Calculated properties

Q: What does HSE06 give for a two-dimensional (2D) nanosheet of ZrNCl?
A: The electron affinity χ is 4.29 eV.

Task: estimate the LDA result for Ni substituting for Cr (NiCr) in CrHfN (space group P4/nmm, no. 129) (on 1 of 8 sublattice sites) (remark: doubtful).
Answer: DOS near E<sub>F</sub> (about ±0.4 eV) 0.562 states/eV per atom, near-E<sub>F</sub> spin polarization -3.25 %, net spin magnetic moment per cell 1.24 Bohr magnetons and largest on-site spin moment 0.680 Bohr magnetons

Q: What does PBEsol give for zinc-blende AlAs (space group F-43m, no. 216)?
A: The theoretical maximum bandgap in the neighbourhood of the Fermi energy is 1.339 eV and the theoretical E<sub>LUMO</sub> − E<sub>HOMO</sub> is 1.339 eV.
In experiments on AlAs (F-43m), the band gap is 2.1 eV (zinc blende, photoresponse of surface barrier contact).

Q: What does r2SCAN give for the (010) surface of In4GaP4As (space group Imm2) (8.2 Å film) (remark: doubtful: it includes the strain energy of another functional's geometry)?
A: The specific surface energy is 0.69 J/m^2.

Task: estimate the PET-OMat-S (machine-learned potential) result for Ir3Co4Pt (space group P4mm).
Answer: bulk modulus B<sub>0</sub> 228 GPa

Q: What does PBEsol give for a (100)-oriented film of MoW<sub>3</sub>C<sub>4</sub> (~7 Å slab cut parallel to {11-20} of the hexagonal parent structure, with V occupying the outermost Mo sites)?
A: The vacuum work function is 4.60 eV.

Q: What does rMS-RPBEl give for a (010)-oriented film of Ga<sub>3</sub>PtRu<sub>2</sub> (parent-cubic {110} orientation, thickness of about 13 Å, with replacement of the outermost ruthenium by iridium)?
A: The vacuum work function is 4.80 eV.

Q: What does EAM (force field) give for a (101)-oriented PdCoZr<sub>4</sub> surface (space group P4/mcc, no. 124) (film thickness 4.1 Å)?
A: The specific surface energy is 1.72 J/m^2.